DFT results

[HSE06] B2S2O9 [C2]: theoretical least direct gap = 9.37 eV
[HSE06] ordered Cd0.8Zn0.2O [I4/m]: theoretical least direct gap = 2.39 eV, theoretical band gap with spin-orbit coupling = 1.05 eV, density = 7.97 g/cm³, energy above competing phases = 57 meV/atom [measured: Cd0.8Zn0.2O (alloy, Fm-3m): optical gap = 2.52 eV (film, Optical gap)]
[HSE06] MgInBr3 [Pnma]: theoretical least direct gap = 3.02 eV, theoretical band gap with spin-orbit coupling = 2.62 eV
[HSE06] ZnSn2O5 [Cmcm]: theoretical least direct gap = 3.04 eV, theoretical band gap with spin-orbit coupling = 2.81 eV, density = 6.10 g/cm³, energy above competing phases = 72 meV/atom
[HSE06] BaMg2O3 [P-3m1]: theoretical least direct gap = 3.13 eV, theoretical band gap with spin-orbit coupling = 2.79 eV
[r²SCAN+rVV10] SrAlSiN3 [Cc]: theoretical least direct gap = 3.93 eV
[HSE06] Rb2LiTlCl6 [Fm-3m]: theoretical least direct gap = 2.93 eV
[HSE06] KCuPdSe5 [P21/m]: theoretical least direct gap = 1.89 eV, theoretical band gap with spin-orbit coupling = 1.78 eV
[HSE06] ordered Sr0.25Ca0.75SnO3 [Pm]: theoretical least direct gap = 4.19 eV, theoretical band gap with spin-orbit coupling = 4.07 eV
[r²SCANh] arsenopyrite FeAsS: theoretical least direct gap = 1.65 eV, theoretical band gap with spin-orbit coupling = 1.37 eV, density = 6.41 g/cm³, energy above competing phases = 196 meV/atom [measured: band gap = 0.78 eV, density = 6.07 g/cm³ (arsenopyrite, natural mineral)]
[HSE06] β-Y2Si2O7 [C2/m]: theoretical least direct gap = 6.60 eV
[r²SCANh] HfSnNb2(PO4)6 [R3]: theoretical least direct gap = 4.56 eV, theoretical band gap with spin-orbit coupling = 4.50 eV, density = 3.56 g/cm³, energy above competing phases = 1 meV/atom
[HSE06] WTeO6 [P2_1/c]: theoretical least direct gap = 3.41 eV, theoretical band gap with spin-orbit coupling = 3.39 eV
[HSE06] Zn3In2Te6 [C2]: theoretical least direct gap = 1.61 eV, theoretical band gap with spin-orbit coupling = 1.31 eV
[HSE06] Ba4GeAs4 [P-43n]: theoretical least direct gap = 1.47 eV
[HSE06] Li2MgSnSe4 [I-4]: theoretical least direct gap = 2.81 eV [measured: Li2MgSnSe4 (orthorhombic diamond-like, Pmn21): band gap = 2.62 eV (powder, 300 K, UV-vis-NIR diffuse reflectance)]
[HSE06] FeSbS [P21/c]: theoretical least direct gap = 1.70 eV
[HSE06] BiSe2 [C2/m]: theoretical least direct gap = 1.21 eV
[HSE06] YGaS3 [Cmcm]: theoretical least direct gap = 1.98 eV, theoretical band gap with spin-orbit coupling = 1.82 eV
[HSE06] Ba3Al3N5 [P-1]: theoretical least direct gap = 2.93 eV, theoretical band gap with spin-orbit coupling = 2.79 eV
[HSE06] Nb2O5 [Cmcm]: theoretical least direct gap = 4.23 eV, theoretical band gap with spin-orbit coupling = 4.19 eV, density = 4.50 g/cm³, energy above competing phases = 54 meV/atom [measured: Nb2O5 (orthorhombic, Pbam): band gap = 3.5 eV; Nb2O5 (phase not stated): band gap = 3.4 eV (n-type), density = 4.55 g/cm³]
[HSE06] Ag3Hg2In3Te8 [P-4]: theoretical least direct gap = 0.68 eV
[HSE06] Y2Te5O13 [P-1]: theoretical least direct gap = 4.38 eV, density = 5.34 g/cm³, energy above competing phases = -10 meV/atom
[HSE06] BaPbGeO4 [P212121]: theoretical least direct gap = 4.84 eV, theoretical band gap with spin-orbit coupling = 4.46 eV, density = 6.47 g/cm³, energy above competing phases = 11 meV/atom
[HSE06] AuBr3 [P21/c]: theoretical least direct gap = 1.80 eV, theoretical band gap with spin-orbit coupling = 1.56 eV
[HSE06] monoclinic GeAs: theoretical least direct gap = 0.95 eV, theoretical band gap with spin-orbit coupling = 0.94 eV [measured: band gap = 0.8 eV (monoclinic layered, single crystal, 77 K, scanning tunnelling spectroscopy)]
[HSE06] MgVSi2O6 [C2/c]: theoretical least direct gap = 3.10 eV
[HSE06] InN: theoretical least direct gap = 0.67 eV, theoretical band gap with spin-orbit coupling = 0.67 eV [measured: band gap = 0.7 eV (photoluminescence), band gap = 0.7 eV (approximate)]
[HSE06] BaSeO4 [I41/a]: theoretical least direct gap = 6.12 eV
[r²SCANh] stannite Cu2ZnGeS4 [I-42m]: theoretical least direct gap = 1.53 eV, density = 4.41 g/cm³, energy above competing phases = 5 meV/atom [measured: band gap = 2.25 eV (stannite, 300 K, direct), density = 4.354 g/cm³ (stannite, 300 K, X-ray)]
[HSE06] rhombohedral BaTiO3 [R3m]: theoretical least direct gap = 4.51 eV, density = 5.98 g/cm³, energy above competing phases = -29 meV/atom [measured: BaTiO3 (P4mm): smallest direct gap = 3.05 eV (298 K, optical absorption), density = 5.9 g/cm³ (single crystal, given as specific gravity)]
[HSE06] Ca2Mg2As2O [I4/mmm]: theoretical least direct gap = 1.77 eV